First-principles data

Task: estimate the r²SCAN result for Na6Si3OS8 (P21/c).
Answer: volume 21.9 Å³ per atom

Task: estimate the revPBE result for body-centered cubic K.
Answer: volume 79.6 Å³ per atom
In experiments on K (Im-3m), the volume is 71.77 Å³/atom (66 K, diffraction).

Q: What does PBEsol give for OsO2 (P42/mnm)?
A: The volume is 10.6 Å³ per atom.
Experimentally, OsO2 (P42/mnm) has a volume of 10.75 Å³/atom (diffraction).

Task: estimate the BEEF-vdW result for YFe₃ (R3̄m, No. 166).
Answer: volume 15.7 Å³ per atom